Calculated properties

| formula | symmetry | system | theory | remark | result | observed |
|---|---|---|---|---|---|---|
| Ba$_2$CuIrGe$_6$ | Amm2 | - | HSE06 | - | DOS within ~0.2 eV of E$_F$ 0.353 states/eV per atom | - |
| CrSn$_2$ | I4/mmm | - | LDA | - | minimum optical phonon frequency ω$_{min}$ at the Γ point (imaginary modes negative) 134.4 cm⁻¹ | - |
| wurtzite boron nitride | - | - | LDA | - | V/N 5.8 Å³ per atom | BN (F-43m): volume 5.91 Å³/atom (diffraction) |
| K$_2$CdGeO$_4$ | I$\bar{4}$ | - | PBEsol | - | second-order elastic constant C$_{33}$ 42.90 GPa; second-order elastic constant C$_{44}$ 26.33 GPa; VRH Poisson's ratio 0.364; longitudinal sound velocity v$_l$ (polycrystalline) 4.136 km s⁻¹; shear sound speed (polycrystalline) 1.915 km s⁻¹; Debye temperature from elastic constants 252.0 K | - |
| TiW$_2$C$_2$ | Immm | - | HSE06 | without LO-TO splitting | maximum zone-center phonon frequency (no LO-TO splitting) 731 cm⁻¹ | - |
| Ti$_2$GaP | R$\bar{3}$m | - | WC | - | DOS within ~0.2 eV of E$_F$ 0.623 states/eV per atom; average band velocity magnitude at E$_F$ 2.360 10⁵ m/s | - |
| InAlB$_2$N$_4$ | Pm | -0.75% uniaxial strain along [001] | HSE06 | - | calculated smallest direct gap 3.569 eV | - |
| calcium peroxide (CaO$_2$) | C2/c | -1.5% biaxial strain in the (001) plane | G0W0+BSE | - | binding energy of the lowest zero-momentum exciton 1.905 eV; refractive index at 589 nm including excitonic effects 1.823 | unstrained CaO2 (tetragonal, I4/mmm): refractive index 1.895 (at 589 nm) |